TaNb3Mo3Al [R3] (ε_biax = +1.5% in the (11-20) plane) was studied in PBEsol, where its volume per atom equals 17 Å³ per atom.

FePd6Sb [P4/mmm] (ε_biax = +3% in the (001) plane) was studied in SevenNet-0 (machine-learned potential), where its volume per atom equals 16 Å³ per atom.

TlUF6 [R-3] was studied in HISS, where its volume per atom equals 19 Å³ per atom.

Within PBEsol, ordered Sr0.5Ca0.5TiO3 [Pmn21] is found to have a volume per atom of 11 Å³ per atom.

Within PBEsol, Ti3Nb2C4 [C2/m] (ε_biax = -1.2% in the (010) plane) is found to have a volume per atom of 11 Å³ per atom.

Within WC, ordered Hf0.25Zr0.25Ti0.5O2 [P-42m] is found to have a volume per atom of 10 Å³ per atom.

Ga4NP2As [P3m1] (ordered, space group P3m1, 30% unlike pairs) was studied in GFN1-xTB (tight binding), where its volume per atom equals 21 Å³ per atom.

Within PET-OMat-S (machine-learned potential), Ta2Cr2AlC3 [P63/mmc] (ε_biax = -0.5% in the (0001) plane) is found to have a volume per atom of 11 Å³ per atom.

Within HSE03, NpBr3 [P63/m] (ε_biax = +0.8% in the (0001) plane) is found to have a volume per atom of 31 Å³ per atom. Experimentally, unstrained NpBr3 (P63/m) has a volume of 29.73 Å³/atom (diffraction).

cubic CaSiO3 perovskite [Pm-3m] was studied in GAM, where its volume per atom equals 9 Å³ per atom. In the lab, CaSiO3 (P-1) shows a volume of 13.23 Å³/atom (diffraction).

Within PBEsol, FeRuPt4Ni4 [P4mm] (+1.5% biaxial strain in the (110) plane) is found to have a volume per atom of 13 Å³ per atom.

Within LDA, SbN3 [R3] is found to have a volume per atom of 12 Å³ per atom.

TiFeN [P4/nmm] was studied in rMS-RPBEl, where its volume per atom equals 11 Å³ per atom.

Within HSE06, HfSeBr2 [R3m] is found to have a volume per atom of 32 Å³ per atom.

ordered Sc0.2Al0.4Ga0.4N [I-4m2] (ordered, space group Imm2, 0% unlike pairs) was studied in r2SCAN, where its volume per atom equals 12 Å³ per atom.

Nb7Ir [R-3m] was studied in r2SCAN, where its volume per atom equals 17 Å³ per atom.